DFT results

Measurements on FeF3 (R-3c) find an ordered moment of 4.45 μB (rhombohedral, for Fe, neutron diffraction). Within DFT-PBE, rhombohedral iron(III) fluoride (R-3c) (remark: not the ground state) is found to have a largest on-site spin moment of 4.234 μ_B. Pr4Fe3B6 (R-3m) was studied in DFT-PBE, where its cell length a equals 5.419 Å and its unit cell dimension c equals 22.83 Å. Within rev-vdW-DF2, BeSiAs2 (P-6m2) is found to have a volume of 18.0 Å³/atom. When GaN (F-43m) is measured, the band gap is 3.3 eV (zincblende, 0 K, direct). zinc-blende gallium nitride (F-43m) was studied in GW (G0W0 from PBE), where its calculated bandgap equals 2.77 eV. In the lab, Fe3Pd (Pm-3m) shows a volume of 13.91 Å³/atom (diffraction). Within PET-OMat-S (machine-learned potential), L12 Fe3Pd (Pm-3m) is found to have a volume of 12.9 Å³/atom. Within PW91, an atomically thin sheet of ordered Cd0.5Zn0.5F2 (+2.4% uniaxial strain along the shortest lattice vector) (remark: doubtful) is found to have a harmonic mean of the directional hole effective masses of 3.053 m₀. Experiment gives Ca3WO6 (P21/c) a band gap of 3.6 eV (powder, diffuse reflectance). Ca3WO6 (tricalcium tungstate) (R-3) was studied in DFT (r2SCAN), where its calculated bandgap equals 3.77 eV. Within DFT-PBEsol, K2TaVO6 (Amm2) is found to have a ΔHf of -2.52 eV atom⁻¹. Within DFT-PBEsol, In5AlP6 (P-4m2) (under 3 GPa) is found to have a cell length a of 4.057 Å, a unit cell dimension c of 17.16 Å, a density ρ of 4.626 g/cm³, an average nearest-neighbor distance of 2.471 Å, a shortest In nearest-neighbour distance of 2.504 Å and a largest In–ligand distance in the first coordination shell of 2.512 Å. Within PBE+D3(BJ), HfTeSe (P-3m1) is found to have a mean density of states in a window of roughly ±0.4 eV centred on EF of 0.236 states/eV per atom. Within PBEsol+SOC, bcc indium is found to have a mean density of states in a window of roughly ±0.2 eV centred on EF of 0.484 states/eV per atom and a mean Fermi velocity ⟨vF⟩ of 14.13 10⁵ m/s. Within DFT (r2SCAN), Ga2AlP2Sb (P3m1) (using the Ga2AlAs2Sb cell parameters) is found to have an arithmetic mean of the Voigt and Reuss shear moduli of 41.28 GPa, an isotropic Young's modulus in the Voigt–Reuss–Hill (VRH) scheme of 97.91 GPa, a c11 of 111.2 GPa, a c12 of 26.18 GPa, a c13 of 17.43 GPa and a c33 of 123.1 GPa. NaYGe2O6 (P4/mmm) was studied in DFT-PBEsol, where its density ρ equals 5.646 g/cm³, its average nearest-neighbor distance equals 2.004 Å, its cell length a equals 3.716 Å, its unit cell dimension c equals 7.521 Å and its average distance from the Ge site to its 6 nearest neighbors equals 1.877 Å. Within PET-OMat-S (machine-learned potential), MoRu (P4/mmm) is found to have a min. optical phonon freq. at Γ (imag. as negative) of 132.1 1/cm. As measured, unstrained SrAuSi3 (I4mm) has a = 4.409, c = 9.947 Å. SrAuSi3 (I4mm) (under biaxial strain of +0.75% in the (001) plane) was studied in DFT-PBEsol, where its cell length a equals 4.413 Å, its unit cell dimension c equals 9.831 Å, its density ρ equals 6.399 g/cm³, its average nearest-neighbor distance equals 2.651 Å, its shortest Si nearest-neighbour distance equals 2.490 Å and its largest Si–ligand distance in the first coordination shell equals 2.524 Å. Within revTPSS, Mo6InAs (Pm-3) is found to have a calculated bandgap of 0.00 eV. Within DFT-PBE, an atomically thin sheet of SbInSe2Te (remark: doubtful) is found to have an EA of 3.95 eV. Within DFT (r2SCAN), cubic Laves phase Au2Pb (under biaxial strain of -1% in the (001) plane) (remark: without LO-TO splitting) is found to have a highest optical phonon frequency at Γ of 178 1/cm. Within DFT-PBE, V2O5 (vanadium(V) oxide) (R-3m) is found to have a min. optical phonon freq. at Γ (imag. as negative) of -47.59 1/cm. TaSiC2 (P63mc) was studied in DFT-PBEsol, where its mean density of states in a window of roughly ±0.4 eV centred on EF equals 0.344 states/eV per atom. Within DFT-PBEsol, YScSi2O7 (C2) (remark: doubtful: it includes the strain energy of another functional's geometry) is found to have a ΔHf of -3.24 eV atom⁻¹. Within PBE+U, NaNi2BiO4 (P4/nmm) is found to have a magnetic moment of 0.00 μ_B/atom. Measurements on Se (P3121) find a C44 of 18.3 GPa (at room temperature, on a single crystal), a Poisson's ratio of 0.27 (trigonal, isotropic value calculated from elastic data), a longitudinal speed of sound of 3350 m/s (293 K) and a Debye temperature of 151.7 K (0 to 4.5 K, calorimetric). Measurements on Se (amorphous) find a transverse speed of sound of 0.96 km/s (290 K). Se (selenium) (P3121) was studied in DFT (LDA), where its c44 equals 54.14 GPa, its Poisson's ratio (Hill) equals 0.245, its isotropic aggregate VP equals 3.870 km s⁻¹, its transverse elastic wave velocity in the polycrystal equals 2.249 km s⁻¹ and its ΘD (elastic) equals 259.2 K. 21R-silicon carbide ([0001] axis strained uniaxially by -0.5%) was studied in DFT-PBEsol, where its average transverse strain equals 0.049 %. Within DFT-PBEsol, TiPtSi (Pnma) is found to have a volume of 14.5 Å³/atom. Within HSE06@PBE, NaLiS2 (P63/mmc) is found to have a calculated bandgap of 1.97 eV. TiMn2 (P63/mmc) ([1-100] axis strained uniaxially by +1.5%) was studied in PET-OMAD-S (machine-learned potential), where its energy relative to the unstrained structure equals 1.230 meV atom⁻¹ and its uniaxial stress (+ tensile, − compressive) equals 2.144 GPa. When unstrained InP (F-43m) is measured, the volume is 25.27 Å³/atom (diffraction). Within PET-OMat-S+D3(BJ) (machine-learned potential), zinc-blende indium phosphide (under biaxial strain of +2% in the (001) plane) is found to have a volume of 26.0 Å³/atom. Within DFT-PBEsol, ordered Mg0.25Zn0.75Se (P3m1) (remark: without LO-TO splitting) is found to have a highest optical phonon frequency at Γ of 315 1/cm. Within RPBE, AgLiTaNbO6 (R3) (remark: doubtful: it includes the strain energy of another functional's geometry) is found to have a ΔHf of -2.11 eV atom⁻¹. Li2ZrWO6 (P4/m) was studied in hybrid DFT (HSE06), where its calculated direct gap Eg,dir equals 3.586 eV. When Ge (Fd-3m) is measured, the volume is 22.63 Å³/atom (298 K, diffraction). Within PBE+rVV10L, hexagonal-diamond germanium (P63/mmc) is found to have a volume of 23.9 Å³/atom.